Simulation summary

* RuCoSnAl in P4mm, #99: TPSS density of states within about 0.2 eV of the Fermi level 0.298 states/eV per atom, mean Fermi velocity 5.239 10⁵ m/s, spin polarisation near the Fermi level 20.63 %, largest spin moment on one atom 0.593 μB
* ordered WS1.25Se0.75 in Cm, #8, ordered Cm structure with 35% unlike-atom pairs: MACE-MPA-0+D3(BJ) (machine-learned potential) volume 19.0 Å³ per atom
* Mg2SnGeO4 in Cm, #8, -3% [100] uniaxial strain: rev-vdW-DF2 electron effective mass 1.84 electron masses
* WCrCN in I-4m2: DFT (PBE) magnetic moment 0.48 μB per atom
* Ge4SiC3 in P3m1: DFT (r2SCAN) volume 15.5 Å³ per atom
* YTlTe2 in I4/mcm, #140: DFT (PBEsol) volume 32.3 Å³ per atom
* LiCoGaF6 in P321: PBE+U lattice constant a 8.700 Å, lattice constant c 4.629 Å
* HfTiGe2Si2 in F222: MACE-MPA-0 (machine-learned potential) bulk modulus 138 GPa
* ordered W0.6Mo0.4Si2 in C2/m, #12, -1% [001] uniaxial strain: PET-OMAD-S (machine-learned potential) volume 13.3 Å³ per atom
* In2GeSiO7 in Cm, +2.4% biaxial strain in the (001) plane: DFT (PBE) longest distance from Ge to its first shell of neighbours 1.774 Å, strain normal to the (001) plane -2.507 %
* ordered Sn0.625Si0.375 in P-43m, #215: DFT (PBEsol) (remark: doubtful) Vickers hardness (empirical estimate) 4.031 GPa, longitudinal speed of sound in a polycrystal 4.346 km/s, transverse speed of sound in a polycrystal 2.353 km/s, elastic Debye temperature 253.9 K
* ordered GeS0.5Se0.5 in Pmm2, #25: PBEsol0 calculated band gap 0.98 eV; vs experiment: GeS0.5Se0.5 (alloy, Pnma): band gap = 1.38 eV (polarised absorption and photoreflectance)
* HgZn3S2Te2 in P3m1: DFT (PBEsol) lattice constant a 4.133 Å, lattice constant c 27.14 Å, density 5.925 g/cm³, mean distance to the nearest neighbour 2.454 Å, shortest distance from Te to its first shell of neighbours 2.581 Å, longest distance from Te to its first shell of neighbours 2.785 Å
* Zr2NbCN2 in P-3m1, #164: DFT (PBE) density of states within about 0.2 eV of the Fermi level 0.330 states/eV per atom, Drude plasma energy (mean over directions) 5.810 eV, Drude plasma energy (in the basal plane) 5.812 eV, Drude plasma energy (along c) 5.806 eV, resistivity times mean free path, ρλ (mean over directions) 10.51 10⁻¹⁶ Ω m², resistivity times mean free path, ρλ (in the basal plane) 9.964 10⁻¹⁶ Ω m²
* ordered HgBr0.5I0.5 in I4mm, #107: DFT (LDA) volume 30.2 Å³ per atom
* YSc2N3 in P-3m1: DFT (r2SCAN) shear modulus (Hill average) 147.4 GPa, Young's modulus (Hill average) 353.0 GPa, elastic constant C11 390.2 GPa, elastic constant C12 100.3 GPa, elastic constant C13 89.91 GPa